Relaxed structures from a DFT study of Er on La's site in LaAlO3 (R-3c)

They can include metastable forms and reference structures, such as a clean host or a free molecule. Learned potentials proposed many of the starting structures, and made any amorphous part.

A periodic cell (Al16ErLa15O48), relaxed in r2SCAN with forces of up to 0.17 eV/Å left:
80
Lattice="-5.3688 3.0997 8.7405 -5.3688 -3.0997 -8.7405 0 -6.1993 8.7405" pbc="T T T"
Er -5.326 -3.124 -5.527
Al -5.377 -6.177 -4.376
Al -8.032 -1.564 -4.392
Al -2.709 -1.556 -4.377
O -6.506 -2.418 -3.6
O -5.243 -4.729 -3.171
O -3.878 -2.394 -3.148
Al -5.363 -3.104 -2.221
O -6.839 -3.79 -1.213
O -5.502 -1.496 -1.196
La -5.361 -6.185 -1.108
La -2.691 -1.555 -1.104
La -8.065 -1.545 -1.089
O -4.149 -3.828 -0.907
Al -10.732 -0.006 0.018
O -6.586 -5.475 0.902
O -9.268 -0.828 0.9
O -3.907 -0.831 0.906
La -5.373 -3.095 1.097
O -3.909 -5.515 1.188
O -7.963 -3.161 1.177
O -2.576 -3.154 1.18
O -6.599 -0.824 1.198
O -5.267 -7.873 1.268
O -1.168 -0.827 1.274
Al -5.374 -6.217 2.193
Al -8.071 -1.542 2.185
Al -2.672 -1.54 2.194
O -6.862 -6.869 3.166
O -5.461 -4.589 3.187
O -9.578 -2.17 3.17
O -4.148 -2.248 3.183
O -8.268 0.065 3.188
O -2.819 0.074 3.168
La -8.046 -4.659 3.27
La -2.687 -4.644 3.28
La -5.352 0.01 3.269
O -6.846 -2.269 3.449
O -4.184 -6.96 3.471
O -1.464 -2.248 3.474
Al -5.371 -3.102 4.367
O -9.28 -3.928 5.272
O -3.913 -3.913 5.295
O -6.591 0.726 5.269
O -2.574 -6.254 5.535
La -5.37 -6.209 5.458
O -6.6 -3.943 5.546
O -5.277 -1.608 5.534
La -8.069 -1.542 5.458
La -2.673 -1.542 5.455
O -7.937 -6.284 5.555
O -1.223 -3.944 5.559
O -3.883 0.696 5.56
Al -5.368 -0.006 6.549
Al -8.05 -4.651 6.551
Al -2.683 -4.653 6.556
O -6.835 -0.704 7.544
O -4.137 -5.365 7.55
O -9.519 -5.337 7.564
La -5.363 -3.104 7.642
O -8.152 -3.036 7.553
O -2.779 -3.048 7.564
O -5.482 1.603 7.571
O -6.823 -5.369 7.817
O -1.447 -5.386 7.837
O -4.148 -0.737 7.814
Al -5.37 -6.196 8.73
Al -8.052 -1.551 8.739
Al -2.69 -1.554 8.73
O -6.598 -2.37 9.657
La -8.063 -4.652 9.83
La -2.687 -4.649 9.834
La -5.378 -0.001 9.836
O -5.263 -4.706 9.908
O -3.906 -2.394 9.929
Al -5.374 -3.097 10.92
O -6.85 -3.814 11.907
O -5.473 -1.478 11.93
O -4.155 -3.824 12.195
La -5.369 -3.101 14.202

A periodic cell (Al16ErLa15O48, charge +2), relaxed in r2SCAN:
80
Lattice="-5.3688 3.0997 8.7405 -5.3688 -3.0997 -8.7405 0 -6.1993 8.7405" pbc="T T T"
Er -5.373 -3.407 -5.34
O -6.535 -2.37 -3.561
O -5.249 -4.678 -3.279
O -3.9 -2.377 -3.185
Al -5.366 -3.093 -2.228
La -5.36 -6.146 -1.197
O -6.817 -3.841 -1.241
O -5.481 -1.515 -1.179
La -8.038 -1.596 -1.104
La -2.725 -1.583 -1.146
O -4.133 -3.83 -0.953
O -6.593 -5.583 0.845
O -9.277 -0.841 0.884
O -3.894 -0.812 0.902
O -7.902 -3.166 1.141
O -2.531 -3.091 1.128
La -5.357 -3.032 1.067
O -3.95 -5.48 1.19
O -6.598 -0.79 1.18
O -1.101 -0.651 1.304
O -4.834 -7.773 2.15
Al -5.484 -6.003 2.196
Al -8.057 -1.541 2.17
Al -2.656 -1.499 2.174
O -6.914 -6.73 3.199
O -5.453 -4.529 3.184
O -9.535 -2.283 3.155
O -4.102 -2.251 3.171
O -8.246 0.006 3.234
O -2.793 0.089 3.174
O -4.231 -7.035 3.34
La -8.106 -4.604 3.291
La -2.675 -4.601 3.253
La -5.339 -0.01 3.27
O -6.815 -2.263 3.413
O -1.414 -2.22 3.422
Al -8.047 -7.738 4.342
Al -5.375 -3.082 4.353
Al -8.017 1.466 4.368
O -9.346 -3.936 5.339
O -3.954 -3.911 5.294
O -6.589 0.73 5.288
O -2.666 -6.243 5.42
La -5.45 -6.186 5.497
O -6.649 -3.937 5.514
O -1.272 -3.926 5.53
La -8.021 -1.556 5.457
O -5.287 -1.604 5.514
La -2.726 -1.551 5.452
O -3.899 0.691 5.543
O -8.041 -6.274 5.596
Al -2.711 -4.647 6.534
Al -5.365 -0.023 6.534
Al -8.076 -4.645 6.57
O -4.12 -5.403 7.529
O -6.818 -0.738 7.532
O -5.491 1.556 7.541
O -8.141 -3.054 7.575
La -5.373 -3.095 7.622
O -2.818 -3.064 7.561
O -6.786 -5.391 7.748
O -9.543 -5.286 7.717
O -1.415 -5.381 7.849
O -4.126 -0.741 7.789
Al -5.362 2.942 8.65
Al -5.355 -6.198 8.714
Al -8.057 -1.553 8.727
Al -2.686 -1.571 8.715
O -6.62 -2.359 9.679
La -7.96 -4.672 9.789
La -2.748 -4.641 9.834
La -5.359 -0.049 9.807
O -5.264 -4.684 9.863
O -3.928 -2.354 9.932
Al -5.386 -3.102 10.916
O -6.861 -3.852 11.896
O -5.502 -1.511 11.953
O -4.184 -3.842 12.179
Al -5.388 -0.03 13.102
La -5.382 -3.111 14.16

A periodic cell (Al16ErLa15O48, charge +2), relaxed in r2SCAN with forces of up to 0.19 eV/Å left:
80
Lattice="-5.3688 3.0997 8.7405 -5.3688 -3.0997 -8.7405 0 -6.1993 8.7405" pbc="T T T"
Er -5.682 -3.091 -5.675
O -3.626 -2.932 -4.717
Al -8.026 -1.565 -4.381
O -4.077 -2.259 -3.415
O -6.756 -2.523 -3.339
O -5.183 -4.705 -3.233
Al -5.407 -3.179 -2.207
La -8.031 -1.58 -1.154
O -5.449 -1.538 -1.225
La -5.369 -6.204 -1.101
O -6.63 -3.994 -1.088
O -3.932 -3.705 -1.109
La -2.621 -1.533 -1.058
Al -10.703 0.01 0.028
O -4.1 -5.301 1.049
O -7.898 -3.131 1.041
O -6.78 -5.577 1.075
La -5.339 -3.136 1.059
O -2.528 -3.098 1.103
O -4.111 -0.928 1.055
O -6.843 -0.624 1.122
O -1.405 -0.632 1.093
O -5.209 -7.781 1.174
O -9.484 -0.82 1.339
Al -8.061 -1.717 2.101
Al -5.348 -6.189 2.186
Al -2.693 -1.555 2.16
O -5.56 -4.57 3.209
O -2.777 0.017 3.218
O -6.581 -7.14 3.292
O -3.894 -6.678 3.32
La -8.056 -4.697 3.268
La -2.678 -4.585 3.265
O -9.255 -2.554 3.279
O -3.955 -2.41 3.27
O -1.203 -2.114 3.255
O -6.692 -2.039 3.308
La -5.273 0.001 3.266
Al -2.598 -7.561 4.386
Al -10.709 -3.089 4.366
Al -5.375 -3.072 4.355
La -5.385 -6.135 5.424
O -4.09 -4.012 5.425
O -6.77 -3.785 5.434
O -1.41 -3.741 5.436
O -6.789 0.668 5.43
O -4.076 0.878 5.447
O -7.895 -6.237 5.472
O -2.485 -6.186 5.507
O -9.458 -4.053 5.482
La -8.028 -1.631 5.512
O -5.227 -1.564 5.47
La -2.68 -1.573 5.452
Al -2.661 -4.64 6.545
Al -5.36 -0.009 6.543
Al -8.03 -4.673 6.557
O -3.919 -5.541 7.639
O -6.615 -5.304 7.636
O -8.175 -3.109 7.639
La -5.346 -3.09 7.637
O -2.812 -3.1 7.623
O -6.633 -0.88 7.647
O -3.94 -0.67 7.628
O -9.278 -5.578 7.699
O -1.218 -5.283 7.655
O -5.438 1.541 7.697
Al -5.352 -6.19 8.711
Al -2.678 -1.568 8.719
Al -8.039 -1.541 8.729
O -5.199 -4.657 9.81
La -8.058 -4.606 9.763
La -2.695 -4.61 9.78
O -6.772 -2.446 9.82
O -4.089 -2.211 9.827
La -5.368 -0.033 9.835
Al -5.37 -3.121 10.904
O -6.666 -4.131 11.933
O -3.951 -3.765 12.018
O -5.54 -1.591 12.028
La -5.314 -3.093 14.234

A periodic cell (Al16ErLa15O48), relaxed in r2SCAN with forces of up to 0.11 eV/Å left:
80
Lattice="-5.3688 3.0997 8.7405 -5.3688 -3.0997 -8.7405 0 -6.1993 8.7405" pbc="T T T"
Er -5.471 -3.141 -5.381
O -5.165 -4.578 -3.36
O -6.661 -2.443 -3.441
O -4.016 -2.171 -3.141
Al -5.383 -3.088 -2.196
O -6.757 -3.983 -1.219
La -5.38 -6.198 -1.065
O -5.599 -1.559 -1.066
La -8.077 -1.536 -1.09
La -2.716 -1.529 -1.111
O -4.078 -3.783 -1.001
Al -5.375 -9.284 0.029
Al -2.701 -4.635 0.003
O -9.326 -0.86 0.916
O -6.707 -5.526 1.004
O -3.96 -0.823 0.968
O -5.13 -7.713 1.065
O -7.848 -3.085 1.089
La -5.388 -3.092 1.088
O -2.48 -3.051 1.079
O -4.018 -5.273 1.215
O -6.666 -0.65 1.263
O -1.219 -0.616 1.359
Al -5.378 -6.209 2.194
Al -8.102 -1.522 2.19
Al -2.688 -1.528 2.2
O -9.491 -2.421 3.114
O -4.105 -2.421 3.139
O -6.694 -7.186 3.158
O -5.631 -4.651 3.296
La -8.086 -4.614 3.269
La -2.711 -4.644 3.279
O -8.459 0.007 3.285
La -5.373 0.009 3.293
O -2.931 -0.012 3.309
O -4.058 -6.819 3.394
O -6.801 -2.203 3.417
O -1.397 -2.183 3.425
Al -2.732 -7.745 4.361
Al -5.395 -3.087 4.378
Al -0.018 -3.077 4.368
Al -2.688 1.548 4.364
O -9.355 -3.922 5.342
O -3.987 -3.947 5.336
O -6.713 0.668 5.338
O -7.851 -6.184 5.428
La -5.381 -6.188 5.445
O -2.476 -6.177 5.461
La -2.708 -1.551 5.477
La -8.081 -1.533 5.465
O -5.173 -1.531 5.456
O -6.672 -3.765 5.606
O -1.293 -3.753 5.616
O -4.011 0.905 5.586
Al -8.07 -4.639 6.554
Al -2.702 -4.638 6.565
Al -5.395 0.008 6.558
O -9.483 -5.514 7.486
O -4.11 -5.509 7.506
O -6.765 -0.875 7.534
O -8.275 -3.107 7.674
La -5.397 -3.092 7.663
O -2.91 -3.097 7.661
O -5.625 1.55 7.672
O -6.795 -5.353 7.771
O -1.427 -5.344 7.804
O -4.077 -0.667 7.754
Al -5.387 -6.182 8.744
Al -2.704 -1.542 8.744
O -6.704 -2.394 9.746
La -8.079 -4.653 9.849
O -5.181 -4.619 9.811
La -5.382 0.024 9.823
La -2.687 -4.647 9.855
O -4.019 -2.194 9.95
Al -5.388 -3.091 10.924
O -6.76 -4.008 11.9
O -5.604 -1.557 12.048
O -4.052 -3.769 12.109
La -5.388 -3.09 14.196

A periodic cell (Al16ErLa15O48), relaxed in r2SCAN with forces of up to 0.25 eV/Å left:
80
Lattice="-5.3688 3.0997 8.7405 -5.3688 -3.0997 -8.7405 0 -6.1993 8.7405" pbc="T T T"
Al -5.369 -3.104 -8.724
Er -5.366 -3.101 -5.413
Al -2.707 -1.554 -4.382
O -5.169 -4.614 -3.329
O -6.785 -2.511 -3.314
O -4.143 -2.163 -3.309
Al -5.367 -3.101 -2.203
La -5.362 -6.2 -1.094
O -6.618 -4.043 -1.108
O -3.935 -3.72 -1.104
La -8.061 -1.556 -1.098
O -5.558 -1.56 -1.093
La -2.685 -1.544 -1.086
Al -5.372 -0.002 -0.002
O -5.168 -7.759 1.095
O -6.802 -5.585 1.11
O -4.115 -5.276 1.087
O -7.87 -3.091 1.074
La -5.357 -3.1 1.088
O -2.489 -3.093 1.104
O -9.503 -0.93 1.109
O -4.108 -0.927 1.082
O -6.805 -0.614 1.113
O -1.421 -0.591 1.116
Al -5.364 -6.227 2.187
Al -8.077 -1.546 2.189
Al -2.665 -1.534 2.189
O -6.556 -7.253 3.272
O -3.921 -6.798 3.267
O -5.558 -4.671 3.287
La -2.694 -4.659 3.268
La -8.061 -4.638 3.272
O -9.294 -2.517 3.264
O -3.922 -2.49 3.275
O -6.63 -2.168 3.279
O -1.187 -2.058 3.277
O -8.37 -0.011 3.286
La -5.354 -0.01 3.27
O -2.898 -0.005 3.277
Al -10.729 -3.081 4.359
Al -5.366 -3.102 4.371
Al -2.669 1.529 4.362
O -7.864 -6.201 5.435
O -1.429 -3.702 5.448
O -6.811 0.618 5.443
La -5.369 -6.212 5.459
O -2.506 -6.198 5.459
O -9.485 -4.021 5.469
O -4.109 -4.026 5.46
O -6.792 -3.727 5.463
La -8.055 -1.56 5.461
O -5.197 -1.547 5.454
La -2.692 -1.546 5.454
O -4.111 0.932 5.47
Al -8.047 -4.654 6.552
Al -2.683 -4.646 6.554
Al -5.374 -0.005 6.551
O -9.307 -5.587 7.643
O -3.944 -5.58 7.639
O -6.629 -5.289 7.645
O -1.249 -5.271 7.644
La -5.37 -3.1 7.644
O -6.632 -0.925 7.641
O -3.943 -0.633 7.643
O -5.555 1.544 7.648
O -8.226 -3.109 7.655
O -2.852 -3.106 7.653
Al -2.684 -1.555 8.737
Al -8.05 -1.548 8.74
La -8.053 -4.663 9.84
La -2.677 -4.662 9.838
O -5.186 -4.648 9.822
O -6.797 -2.475 9.831
O -4.112 -2.167 9.835
La -5.369 0.014 9.833
Al -5.367 -3.103 10.916
O -6.625 -4.05 12.009
O -3.925 -3.723 12.012
O -5.562 -1.549 12.017
La -5.366 -3.102 14.21

A periodic cell (Al40ErLa39O120), relaxed in r2SCAN:
200
Lattice="-2.6844 -4.6495 13.1107 8.0532 7.7492 8.7405 -13.4219 1.5498 4.3702" pbc="T T T"
Er 0.006 -0.077 3.225
O -2.872 0.055 3.194
O 1.275 2.445 3.466
Al -13.408 1.542 4.398
Al -8.044 1.55 4.38
Al -2.651 1.526 4.36
O -1.175 0.612 5.167
O -6.619 0.679 5.316
La -2.663 -1.545 5.46
O 2.872 3.045 5.538
O -7.874 3.051 5.529
La -5.355 3.094 5.473
La 0.008 3.07 5.462
O -9.314 0.789 5.585
O -3.907 0.751 5.571
O -2.498 3.013 5.554
Al 0.014 -0.008 6.528
Al -10.749 0.006 6.564
Al -5.352 -0.012 6.562
Al -2.67 4.639 6.562
Al 2.691 4.641 6.561
O -1.424 -0.763 7.534
O -6.784 -0.774 7.562
O -11.037 1.602 7.578
O -5.506 1.592 7.585
O -0.179 1.595 7.557
O -9.464 3.833 7.556
O -4.078 3.863 7.575
O 1.293 3.854 7.573
La 5.373 6.188 7.636
La -8.023 1.544 7.651
La -2.688 1.545 7.671
O -9.477 -0.659 7.82
O -4.104 -0.694 7.822
O -6.767 3.967 7.802
O -1.394 3.985 7.81
O 3.984 3.985 7.807
Al -8.05 -1.552 8.747
Al -2.678 -1.556 8.739
Al -10.755 3.084 8.744
Al -5.359 3.096 8.749
Al 0.006 3.092 8.74
O -1.256 -2.417 9.672
O -9.323 2.197 9.659
O -3.958 2.218 9.696
O 1.404 2.205 9.685
O -1.27 6.871 9.693
O 4.122 6.858 9.673
La -10.74 0.009 9.84
La 0.009 -0.005 9.838
La -8.047 4.642 9.841
La -2.675 4.649 9.846
La 2.696 4.646 9.842
O -3.937 -2.339 9.937
O -13.223 -0.069 9.925
O -7.88 -0.061 9.914
O -2.522 -0.056 9.906
La -5.364 -0.008 9.851
O -6.637 2.321 9.92
O -1.271 2.321 9.917
O -5.201 4.595 9.907
O 0.168 4.593 9.91
O -3.958 6.979 9.921
O 1.423 6.973 9.925
O -11.975 2.329 9.962
O 6.851 6.988 10.015
Al -5.358 -3.108 10.937
Al -8.049 1.541 10.927
Al -2.675 1.545 10.934
Al -5.362 6.193 10.933
Al 0.014 6.193 10.933
Al 5.393 6.204 10.941
O -10.886 -1.504 11.948
O -5.52 -1.504 11.947
O -0.139 -1.501 11.945
O -9.457 0.769 11.938
O -4.081 0.766 11.944
O 1.288 0.767 11.947
O -8.211 3.144 11.943
O 2.533 3.144 11.95
O -6.761 5.404 11.942
O -1.392 5.416 11.948
O 3.986 5.403 11.943
La -8.045 -1.562 12.018
La -2.67 -1.551 12.013
La -10.729 3.092 12.021
La -5.358 3.089 12.02
O -2.828 3.145 11.951
La 0.009 3.092 12.021
La -2.669 7.741 12.014
La 2.693 7.744 12.02
O -5.536 7.795 11.964
O -0.149 7.789 11.969
O -4.088 -3.78 12.211
O -12.15 0.871 12.19
O -6.766 0.873 12.177
O -1.396 0.867 12.173
O -4.072 5.527 12.167
O 1.295 5.522 12.17
Al -10.729 -0.006 13.116
Al -5.356 -0.013 13.118
Al 0.01 -0.013 13.118
Al -8.04 4.644 13.117
Al -2.674 4.642 13.118
Al 2.695 4.642 13.116
O -3.941 -0.908 14.043
O -3.929 8.4 14.017
O -9.315 -0.883 14.051
O -6.646 3.747 14.057
O -1.276 3.759 14.063
O 4.091 3.756 14.064
La -10.73 -3.101 14.211
La -5.353 -3.106 14.228
La -8.044 1.543 14.212
La -2.675 1.537 14.215
La 2.689 1.539 14.215
La -5.351 6.201 14.206
La 0.008 6.198 14.211
O -7.883 -3.159 14.281
O -11.993 -0.789 14.297
O -6.63 -0.782 14.296
O -1.269 -0.805 14.286
O -10.568 1.494 14.282
O -5.195 1.482 14.287
O 0.156 1.486 14.285
O -9.324 3.884 14.29
O -3.959 3.87 14.282
O 1.409 3.871 14.286
O -7.857 6.149 14.29
O -2.518 6.138 14.295
O 2.848 6.142 14.278
O -2.501 -3.224 14.379
Al -13.413 -1.551 15.303
Al -8.043 -1.557 15.302
Al -2.677 -1.579 15.315
Al -10.73 3.094 15.301
Al -5.36 3.095 15.3
Al 0.008 3.093 15.302
O -14.841 -2.307 16.316
O -9.461 -2.334 16.301
O -4.102 -2.321 16.297
O -8.205 0.046 16.322
O -2.837 0.053 16.309
O -6.76 2.315 16.319
O -1.395 2.319 16.322
O 3.972 2.305 16.313
O -5.528 4.715 16.308
O -0.153 4.703 16.318
O 5.221 4.69 16.326
O -4.138 7.026 16.291
La -10.733 -0.012 16.395
La -5.356 -0.016 16.393
La 0.001 -0.019 16.394
La -8.047 4.636 16.393
La -2.671 4.636 16.387
La 2.696 4.643 16.389
O -12.146 -2.239 16.55
O -9.443 2.429 16.542
O -4.076 2.439 16.543
O 1.294 2.428 16.541
O -6.775 -2.226 16.562
O -6.738 7.155 16.571
Al -8.043 1.542 17.488
Al -2.677 1.541 17.488
Al 2.692 1.543 17.487
Al -5.36 6.213 17.482
O -6.641 0.65 18.431
O -12.007 0.667 18.432
O -1.276 0.657 18.432
O -3.947 5.313 18.406
O 1.424 5.317 18.42
La -13.429 -1.564 18.595
La -5.359 3.098 18.581
La 0.007 3.095 18.581
O -6.641 5.428 18.65
O -9.323 0.78 18.666
O -3.96 0.77 18.653
O 1.412 0.785 18.665
O -7.881 3.042 18.65
O -2.52 3.037 18.658
O 2.86 3.043 18.655
O -1.261 5.412 18.661
Al -10.733 -0.011 19.67
Al -8.044 4.644 19.671
Al -2.674 4.645 19.669
O -10.897 1.582 20.705
O -5.516 1.597 20.693
O -0.154 1.592 20.696
O -4.086 3.873 20.681
O 1.28 3.863 20.672
La -8.042 1.544 20.763
La -2.675 1.538 20.758
La -5.356 6.196 20.755
O -6.763 3.975 20.909
O -1.399 3.972 20.918
Al -5.362 3.098 21.854
Al 0.013 3.094 21.855
O -9.329 2.211 22.805
La -8.042 4.646 22.954
O -5.214 4.596 23.025

A periodic cell (Al16ErLa15O48, charge +2), relaxed in HSE06 with forces of up to 0.10 eV/Å left:
80
Lattice="-5.3688 3.0997 8.7405 -5.3688 -3.0997 -8.7405 0 -6.1993 8.7405" pbc="T T T"
Er -5.353 -3.398 -5.335
O -6.549 -2.385 -3.557
O -5.219 -4.688 -3.266
O -3.901 -2.36 -3.179
Al -5.365 -3.093 -2.226
O -6.819 -3.852 -1.251
La -5.356 -6.148 -1.203
O -5.512 -1.509 -1.184
La -8.042 -1.601 -1.107
La -2.726 -1.582 -1.148
O -4.129 -3.805 -0.943
Al -2.69 -4.651 -0.012
O -6.598 -5.614 0.822
O -9.281 -0.862 0.873
O -3.896 -0.833 0.89
O -7.868 -3.175 1.148
O -2.499 -3.093 1.133
La -5.351 -3.033 1.065
O -3.953 -5.452 1.202
O -6.596 -0.779 1.186
O -1.107 -0.638 1.308
O -4.791 -7.724 2.172
Al -5.498 -5.99 2.187
Al -8.054 -1.545 2.169
Al -2.654 -1.5 2.174
O -9.526 -2.315 3.147
O -6.921 -6.734 3.192
La -2.673 -4.599 3.247
O -5.498 -4.518 3.17
O -4.107 -2.263 3.159
O -8.261 0.006 3.229
O -2.833 0.091 3.171
O -4.224 -7.013 3.335
La -8.106 -4.606 3.295
La -5.336 -0.007 3.269
O -6.812 -2.235 3.429
O -1.422 -2.213 3.441
Al -5.378 -3.084 4.352
Al -8.011 1.464 4.369
O -9.351 -3.967 5.33
O -3.955 -3.944 5.264
O -6.59 0.699 5.273
O -2.623 -6.251 5.431
La -5.457 -6.191 5.496
O -6.647 -3.931 5.523
O -1.27 -3.911 5.543
La -8.018 -1.563 5.459
O -5.251 -1.613 5.522
La -2.727 -1.552 5.453
O -8.015 -6.281 5.611
O -3.902 0.697 5.553
Al -2.713 -4.647 6.529
Al -5.366 -0.025 6.536
Al -8.076 -4.647 6.572
O -4.124 -5.416 7.511
O -2.855 -3.054 7.544
O -6.817 -0.756 7.523
O -5.524 1.564 7.532
La -5.369 -3.093 7.616
O -8.173 -3.049 7.57
O -9.542 -5.294 7.724
O -6.78 -5.368 7.761
O -4.126 -0.71 7.809
O -1.413 -5.353 7.86
Al -5.371 2.941 8.649
Al -5.352 -6.196 8.713
Al -2.687 -1.571 8.711
O -6.621 -2.385 9.663
La -7.942 -4.671 9.785
La -2.745 -4.644 9.831
La -5.362 -0.052 9.813
O -5.238 -4.69 9.872
O -3.926 -2.34 9.943
Al -5.384 -3.101 10.917
O -6.856 -3.87 11.887
O -5.534 -1.509 11.949
O -4.187 -3.82 12.196
Al -2.683 -4.638 13.084
Al -5.387 -0.033 13.104
La -5.387 -3.112 14.163

A periodic cell (Al16ErLa15O48), relaxed in HSE06:
80
Lattice="-5.3688 3.0997 8.7405 -5.3688 -3.0997 -8.7405 0 -6.1993 8.7405" pbc="T T T"
Al -5.368 -3.101 -8.725
Er -5.333 -3.124 -5.525
Al -5.374 -6.182 -4.376
Al -8.035 -1.562 -4.388
Al -2.704 -1.556 -4.375
O -6.518 -2.438 -3.599
O -5.209 -4.728 -3.171
O -3.879 -2.381 -3.139
Al -5.365 -3.102 -2.216
O -6.846 -3.806 -1.23
O -5.533 -1.487 -1.203
La -5.363 -6.193 -1.112
La -8.058 -1.551 -1.091
La -2.687 -1.559 -1.109
O -4.152 -3.803 -0.887
O -6.582 -5.496 0.883
O -9.269 -0.851 0.88
O -3.903 -0.855 0.884
La -5.374 -3.093 1.096
O -3.902 -5.497 1.206
O -7.921 -3.166 1.187
O -2.533 -3.16 1.187
O -6.594 -0.815 1.212
O -5.226 -7.865 1.259
O -1.174 -0.812 1.279
Al -5.373 -6.214 2.192
Al -8.071 -1.542 2.184
Al -2.674 -1.541 2.193
O -6.862 -6.894 3.149
O -5.507 -4.582 3.178
O -4.151 -2.273 3.161
O -9.571 -2.201 3.157
O -8.295 0.068 3.185
O -2.858 0.075 3.168
La -8.047 -4.665 3.268
La -2.687 -4.653 3.272
La -5.353 0 3.267
O -4.176 -6.925 3.49
O -6.846 -2.245 3.465
O -1.457 -2.217 3.489
Al -5.372 -3.099 4.367
O -9.276 -3.953 5.252
O -3.912 -3.945 5.268
O -6.587 0.705 5.252
O -2.54 -6.259 5.544
La -5.377 -6.21 5.458
O -5.234 -1.612 5.545
La -8.06 -1.542 5.463
La -2.683 -1.541 5.456
O -7.903 -6.286 5.563
O -6.593 -3.932 5.562
O -1.22 -3.928 5.571
O -3.88 0.714 5.579
Al -8.05 -4.65 6.551
Al -2.685 -4.65 6.554
Al -5.368 -0.004 6.551
O -9.522 -5.357 7.546
O -4.146 -5.379 7.531
O -8.195 -3.032 7.548
O -6.838 -0.718 7.532
La -5.366 -3.105 7.635
O -2.823 -3.039 7.556
O -5.517 1.612 7.562
O -6.826 -5.345 7.839
O -4.15 -0.71 7.839
O -1.456 -5.359 7.855
Al -5.37 -6.197 8.733
Al -8.053 -1.551 8.739
Al -2.688 -1.551 8.732
O -6.593 -2.396 9.633
La -8.065 -4.65 9.839
La -2.685 -4.646 9.84
La -5.374 0.008 9.839
O -5.222 -4.713 9.918
O -3.902 -2.38 9.944
Al -5.373 -3.099 10.92
O -6.85 -3.83 11.894
O -5.519 -1.474 11.919
O -4.159 -3.798 12.22
La -5.374 -3.092 14.209

A periodic cell (Al16ErLa15O48, charge +1, net moment 1 μB), relaxed in HSE06:
80
Lattice="-5.3688 3.0997 8.7405 -5.3688 -3.0997 -8.7405 0 -6.1993 8.7405" pbc="T T T"
Al -5.361 -3.095 -8.716
Er -5.474 -3.234 -5.544
Al -8.026 -1.559 -4.382
O -6.549 -2.473 -3.583
O -3.928 -2.384 -3.251
O -5.208 -4.735 -3.172
Al -5.405 -3.133 -2.218
O -5.48 -1.478 -1.255
O -6.82 -3.802 -1.193
La -5.368 -6.194 -1.112
La -8.083 -1.555 -1.085
La -2.639 -1.534 -1.054
O -4.113 -3.759 -0.943
O -6.614 -5.532 0.893
O -9.289 -0.862 0.918
O -3.944 -0.881 0.9
O -3.95 -5.508 1.128
La -5.364 -3.102 1.087
O -7.916 -3.176 1.195
O -2.576 -3.185 1.214
O -1.219 -0.866 1.19
O -6.641 -0.788 1.207
O -5.258 -7.902 1.327
Al -5.369 -6.21 2.198
Al -8.087 -1.579 2.187
Al -2.693 -1.549 2.184
O -5.498 -4.53 3.128
O -2.781 0.104 3.119
O -6.819 -6.851 3.222
O -9.553 -2.228 3.173
O -4.122 -2.238 3.212
La -8.047 -4.663 3.266
La -2.696 -4.654 3.263
La -5.321 0.015 3.278
O -8.377 0.084 3.269
O -4.089 -6.783 3.479
O -6.833 -2.203 3.459
O -1.417 -2.166 3.464
Al -2.666 -7.69 4.359
Al -5.374 -3.093 4.36
Al -0.002 -3.098 4.366
O -9.298 -3.979 5.272
O -3.937 -3.975 5.272
O -6.613 0.683 5.264
La -5.387 -6.182 5.434
O -6.62 -3.951 5.519
O -1.247 -3.932 5.536
La -8.03 -1.572 5.48
La -2.701 -1.559 5.461
O -3.901 0.681 5.524
O -7.936 -6.311 5.606
O -2.535 -6.293 5.598
O -5.261 -1.639 5.579
Al -5.366 -0.003 6.546
Al -8.048 -4.655 6.556
Al -2.685 -4.651 6.557
O -8.162 -3.019 7.528
O -2.817 -3.024 7.534
O -5.466 1.641 7.529
O -4.118 -5.368 7.565
O -9.493 -5.327 7.609
La -5.365 -3.114 7.645
O -6.809 -0.687 7.58
O -6.801 -5.335 7.83
O -4.122 -0.686 7.822
O -1.424 -5.327 7.852
Al -5.359 -6.175 8.735
Al -2.686 -1.552 8.732
Al -8.055 -1.549 8.73
O -6.624 -2.417 9.651
La -8.083 -4.637 9.818
La -2.675 -4.615 9.839
La -5.378 -0.03 9.829
O -5.218 -4.718 9.932
O -3.931 -2.37 9.914
Al -5.372 -3.104 10.921
O -6.812 -3.858 11.911
O -5.523 -1.476 11.91
O -4.125 -3.783 12.205
La -5.35 -3.083 14.21
